rutile O₂Sn | PBEsol | directionally averaged hole effective mass (harmonic mean) 1.397 m_e | Hill-averaged shear modulus G_H 88.22 GPa | Hill-averaged Young's modulus 229.6 GPa | single-crystal elastic constant C11 230.4 GPa | single-crystal elastic constant C12 162.9 GPa; vs experiment: shear modulus 101.8 GPa (rutile), Young's modulus 236 GPa (298 K), C11 261.7 GPa (cassiterite (rutile structure), 298 K), C12 177 GPa (single crystal, ultrasonic pulse superposition)
BInPSb [R3m], +3% biaxial strain in the (0001) plane | vdW-DF-C09 | calculated smallest valence-to-conduction band gap at the same k-point 0.392 eV